DFT results

Formula; Symmetry; Case; Theory; Remark; Result; observed
ZnCd₅O₆; C2/m; substitutional Bi on the Cd site (site 2 of 3), dopant: Bi, 5%; HSE06; -; "theoretical largest spacing between adjacent energy levels near the Fermi level 1.284 eV; theoretical energy separation between the highest filled and lowest empty states 0.000 eV"; ZnCd5O6 (alloy, Fm-3m): optical gap 2.88 eV (film, optical absorption)
(11-20)-oriented AlYCO surface; R-3m; 8.6 Å thick film; PBEsol; -; theoretical minimum direct energy gap 0.898 eV; -
PdNi2InSb; P3m1; neutral In vacancy, 30-atom cell, from the pure elements; r²SCAN; -; formation enthalpy 2.82 eV; -
scheelite-type barium molybdate; -; substitutional Cd on the Mo site, substituted fraction x = 1/4; r²SCAN; -; substitution energy 12.31 eV; -
Rb2Pt3S4; Fmmm; (110) surface, 5.5 Å film; r²SCAN; -; surface formation energy 0.81 J/m²; -
L21 Fe₂MnSi; -; substitutional Cr on the Si site, substituted fraction x = 1/8; PBEsol+DMFT; -; "largest long-lived d-shell local moment in the paramagnetic state 2.962 μB; largest instantaneous d-electron local moment 3.240 μB"; -
(100)-oriented NbEuNaKO₅ surface; P4/nmm; 8.5 Å thick film; HSEsol; -; theoretical E_gap 3.42 eV; -
A15 niobium-germanium; -; substitutional Ta on the Nb site, substituted fraction x = 1/24; HSE06; doubtful: the cells may differ in a second way, such as a distortion that only some of them made, so their differences needn't come from the stated change; substitution energy -0.02 eV; -